Computed values

DFT (r2SCAN) predicts that alpha-gallia [No. 167] has a compression modulus of 235 GPa. As measured, it has a bulk modulus of 220 GPa (powder, synchrotron X-ray diffraction in a diamond-anvil cell).
r²SCAN+U gives Lu2CrSbO7 [No. 15] a compression modulus of 193 GPa.
DFT (r2SCAN) predicts that MgZnTiGeN4 [No. 82] has a compression modulus of 167 GPa.
DFT (r2SCAN) gives BaLa3LuSi3O13 [No. 173] a compression modulus of 123 GPa.
DFT (r2SCAN) gives Fe7Ga4Al20 [No. 200] a compression modulus of 135 GPa.
DFT (r2SCAN) gives CuAu2VTe4 [P-42m] a compression modulus of 31 GPa.
DFT (r2SCAN) predicts that cesium strontium iodide (CsSrI3) [No. 63] has a compression modulus of 13 GPa.
r²SCAN+rVV10 gives KPbBi [No. 62] a compression modulus of 14 GPa.
r²SCAN+U predicts that Fe2WO5 [No. 9] has a compression modulus of 138 GPa.
DFT (r2SCAN) predicts that BaPd3Sb5 [No. 191] has a compression modulus of 43 GPa.
r²SCAN+rVV10 gives In2BiSe [I41/amd] a compression modulus of 56 GPa.
DFT (r2SCAN) predicts that NaCl-type tin monoarsenide has a compression modulus of 72 GPa.
r²SCAN+U gives NH4CuSO3 [No. 148] a compression modulus of 43 GPa.
DFT (r2SCAN) gives zirconium orthosilicate (ZrSiO4) [No. 63] a compression modulus of 110 GPa. Measurements on ZrSiO4 (phase not stated) find a bulk modulus of 228 GPa.
r²SCAN+U predicts that La2Cu2O5 [Pnma] has a compression modulus of 109 GPa.
DFT (r2SCAN) predicts that V6CoGa [No. 200] has a compression modulus of 204 GPa.
DFT (r2SCAN) predicts that Sc7Zn2B10 [No. 65] has a compression modulus of 146 GPa.
DFT (r2SCAN) predicts that Os2IrAl4 [No. 139] has a compression modulus of 229 GPa.
DFT-PBEsol predicts that IrBeB3 [Pmn21] has a compression modulus of 288 GPa.
DFT (r2SCAN) gives Th5Sn3O [No. 193] a compression modulus of 94 GPa.
r²SCAN+rVV10 predicts that ordered Sn0.5Ge0.5Te [No. 8] has a compression modulus of 35 GPa.
r²SCAN+U gives Ta2V4O9 [No. 2] a compression modulus of 147 GPa.
DFT (r2SCAN) gives Mg7Si2B10 [No. 187] a compression modulus of 125 GPa.
DFT (r2SCAN) predicts that Ti5B6 [Cmmm] has a compression modulus of 226 GPa.
r²SCAN+rVV10 predicts that ZnIn2GeN4 [No. 82] has a compression modulus of 164 GPa.
r²SCAN+rVV10 predicts that C10H17 [No. 2] has a compression modulus of 30 GPa.
DFT (r2SCAN) gives Hf2TiTaAl3 [No. 183] a compression modulus of 137 GPa.
DFT (r2SCAN) predicts that Li6Ni3In5GaO15 [No. 15] has a compression modulus of 136 GPa.
DFT (r2SCAN) predicts that TiV2C3 [No. 12] has a compression modulus of 302 GPa.
DFT (r2SCAN) gives bismuth zirconate (Bi2Zr2O7) [No. 19] a compression modulus of 79 GPa.
DFT (r2SCAN) gives ordered Hf0.5Zr0.5O2 [No. 13] a compression modulus of 170 GPa.
r²SCAN+U gives Ni4O3(O2) [No. 166] a compression modulus of 202 GPa.